First-principles data

monoclinic GeSi$_2$N$_4$ (010) surface [P2$_1$/m], 7.4-Å-thick slab by HSE06@PBE -> calculated band gap 2.34 eV
monoclinic Bi$_3$SbSeTe$_5$ (010) surface [Cm], 8.6-Å-thick slab by HSE06 -> calculated band gap 0.78 eV
monoclinic Li$_3$Al$_2$GaO$_6$ [C2/m] by HSE06 -> calculated band gap 7.09 eV
carobbiite (KF) by PBE0 -> calculated band gap 9.01 eV; vs observed: band gap = 10.72 eV (NaCl structure)
triclinic CoNiCd$_2$Sb$_8$ [P$\bar{1}$] by TPSS -> calculated band gap 0.00 eV
orthorhombic MgSiN2 [Pna21], (100) surface, 5.3 Å film by PBE0@PBE -> calculated band gap 4.23 eV; vs observed: bulk MgSiN2 (Pna21): band gap = 5.6 eV (X-ray emission and absorption)
Na4MnNiCl8 [P2/m] by HSE06 -> calculated band gap 3.15 eV
monoclinic Sb$_4$AsTe$_4$Br [Cm], nanosheet, 2 layers thick by HSE06 -> calculated band gap 0.49 eV
wurtzite CuCl [P63mc], (11-20) surface, 5.6 Å film by LDA -> calculated band gap 2.01 eV; vs observed: bulk CuCl (sphalerite, F-43m): band gap = 3.4 eV (4.2 K, direct)
InGaSe2 [P3m1] by HSE06 -> calculated band gap 1.15 eV
rhombohedral BN by r²SCAN+rVV10 -> calculated band gap 4.61 eV; vs observed: optical gap = 5.95 eV (3-layer polytype, 8 K, micro-photoluminescence)
trigonal InGaSSe [P3m1] by PBE0@PBE -> calculated band gap 2.03 eV
monoclinic InGa$_3$Se$_2$S$_2$ [Pm] by PBE -> calculated band gap 0.97 eV
tetragonal Ga$_3$P$_2$As [I$\bar{4}$m2] by LDA -> calculated band gap 1.27 eV
SnSi2Ge3 [Pmn21] by GLLB-SC -> calculated band gap 0.55 eV
pyrite-type ZnSe2 [Pa-3], (110) surface, 6.7 Å film by HSE06@PBE -> calculated band gap 1.57 eV